SOGGA gives tetragonal lanthanum vanadate (space group I4₁/amd) (+1% [100] uniaxial strain) an electron band mass of 1.19 m_e.
DFT-HSE06 gives wurtzite GaP (space group P63mc) (+1.5% shear strain between [1-100] and [0001]) (remark: doubtful) an electron band mass of 0.19 m_e. In the lab, GaP (F-43m) shows an electron mass of 0.25 m_e (n-type, cyclotron mass, B along [100], pulsed-field cyclotron resonance).
DSH gives C₄H₁₂Br₄FeP (space group F4̄3m) a maximum spin magnetic moment on a single atom of 4.359 μB.
MS1 gives MnCo₂In₃ (space group P4/mmm) a total magnetic moment per atom of 0.9 μB/atom.
MACE-MPA-0 (machine-learned potential) gives BaNaNiF₆ (space group C2) (remark: doubtful) a Hill-averaged shear modulus GH of 17.43 GPa, a Hill Young's modulus EH of 45.69 GPa, a polycrystalline Poisson's ratio ν (Hill average) of 0.311, a polycrystalline P-wave velocity of 4.182 km s⁻¹, a transverse elastic wave velocity in the polycrystal of 2.192 km s⁻¹ and a ΘD (elastic) of 284.2 K.
M06-HF gives Zr₃Sn₂S₃Se₇ (space group P3m1) a computed Eg^dir of 6.179 eV.
rev-vdW-DF2 gives Cu₂Ga₂S₅ (space group P6₃/mmc) an atomic volume of 19 Å³/atom.
DFT-r2SCAN predicts that stannite Cu₂HgGeS₄ (space group I4̄2m) (biaxially strained by +1% in the (100) plane) has an atomic volume of 20 Å³/atom. In experiments on unstrained Cu2HgGeS4 (I-42m), the volume is 19.84 Å³/atom (diffraction).
DFT-PBEsol gives Co₃Pt₂ (space group P3̄m1) (remark: doubtful) a mean density of states in a window of roughly ±0.2 eV centred on EF of 0.961 states/eV per atom and a spin polarisation near the Fermi level of -36.96 %.
DFT-PBEsol predicts that WGe (space group P4/nmm) has an atomic volume of 15 Å³/atom.
DFT-r2SCAN predicts that VMoB₃ (space group Amm2) (ordered Amm2 structure with 39% unlike-atom pairs) has a formation energy per atom of -0.6 eV atom⁻¹.
PET-OMAD-S (machine-learned potential) gives Zr₂V₂Si₃ (space group C2/m) (remark: without LO-TO splitting) a highest Γ-point phonon frequency of 417 cm^-1.
DFT-r2SCAN gives Yb₄SiSe₃ (space group Pmmm) (remark: doubtful: the average over energy may be far from the value at the Fermi level itself, and can even change the other way) a mean density of states in a window of roughly ±0.4 eV centred on EF of 6.449 states/eV per atom.
DFT-r2SCAN predicts that FeRhCo₂ (space group P4/mmm) has a formation energy per atom of -0.1 eV atom⁻¹.
rSCAN gives Pb₂TiO₄ (space group I4/mmm) (pressurized to 3 GPa) a computed Eg^dir of 1.778 eV.
r²SCAN+rVV10 predicts that FePdSe4 (space group R-3) (remark: doubtful: it includes the strain energy of another functional's geometry) has an energy relative to the ordered P21/c structure of 16.61 meV/atom.
PET-MAD-S 1.6+D3(BJ) (machine-learned potential) predicts that PoPBr (space group P3m1) has a compression modulus of 23 GPa.
PBEsol+DMFT predicts that SrTiNiAs₂ (space group F222) has a max. long-lived d moment (PM state) of 0.211 μB, a maximum short-time (τ = 0) d-shell moment of 1.628 μB and a mass enhancement m*/m of 1.333.
PET-OMat-S (machine-learned potential) predicts that UAgCu4 (space group F-43m) (remark: not the ground state) has a formation energy per atom of 0.1 eV atom⁻¹.
DFT-HSE06 gives WIr (space group Cmmm) (+3% [001]/[100] shear strain) a mean density of states in a window of roughly ±0.2 eV centred on EF of 0.533 states/eV per atom, a mean carrier speed at the Fermi energy of 4.843 10⁵ m/s, a total energy per atom referenced to zero strain of 8.104 meV/atom and a shear component of the stress tensor of 5.819 GPa.
DFT-HSE06 gives PbSnMgTe₃ (space group C2/c) (ordered C2 structure with 71% unlike-atom pairs) (remark: doubtful: a label or description may not fit the structure that was computed) an a-axis lattice constant of 7.708 Å, a lattice constant b of 13.34 Å, a cell parameter along the c axis of 7.647 Å and a lattice parameter β (conventional cell) of 108.8 degrees.
rMS-RPBEl gives LaNi₂S₄ (space group I4₁/a) (remark: doubtful: it includes the strain energy of another functional's geometry) a formation energy per atom of -0.8 eV atom⁻¹.
SevenNet-0 (machine-learned potential) predicts that Mg₂AgO₆I (space group R3) (ordered R3 structure with 62% unlike-atom pairs) has a formation energy per atom of -1.2 eV atom⁻¹.
HSE06+D3 predicts that PbZnTe₂ (space group R3m) (biaxially strained by +2% in the (0001) plane) (remark: without LO-TO splitting) has a highest Γ-point phonon frequency of 205 cm^-1.
DFT-HSE06 predicts that B5P2AsSb2 (space group R3m) (R3m order with 12% unlike pairs) has a formation energy per atom of 0.0 eV atom⁻¹.
MEAM (force field) predicts that Co₃Al₂ (space group P4/mmm) (biaxially strained by +1.5% in the (001) plane) has a total energy per atom referenced to zero strain of 4.078 meV/atom and a mean in-plane stress σ∥ (positive = tensile) of 3.630 GPa.
CHGNet 0.3.0 (machine-learned potential) gives 1:2 ordered perovskite barium nickel niobate (-2.25% [112̄0] uniaxial strain, lateral dimensions fixed) a total energy per atom referenced to zero strain of 4.833 meV/atom and a tension-positive uniaxial stress of -4.919 GPa.
DFT-PBEsol predicts that ScTa₂Al₄ (space group I4/mmm) (remark: without LO-TO splitting) has a highest Γ-point phonon frequency of 414 cm^-1.
DFT-PBEsol predicts that DyLuNi₂Ga₄ (space group Amm2) (remark: not the ground state) has a mean density of states in a window of roughly ±0.2 eV centred on EF of 1.264 states/eV per atom, a spin polarisation near the Fermi level of -66.72 % and a maximum spin magnetic moment on a single atom of 4.759 μB.
rSCAN gives VNiSi (space group P6₃/mmc) a mean density of states in a window of roughly ±0.2 eV centred on EF of 0.878 states/eV per atom.
DFT-PBEsol gives ordered Mo₀.₂₅W₀.₇₅Co₂ (space group P4̄m2) an atomic volume of 12 Å³/atom.
r²SCAN+rVV10 predicts that NiSi (nickel monosilicide) (space group Pmmn) has a mean density of states in a window of roughly ±0.2 eV centred on EF of 0.256 states/eV per atom and a mean carrier speed at the Fermi energy of 6.188 10⁵ m/s.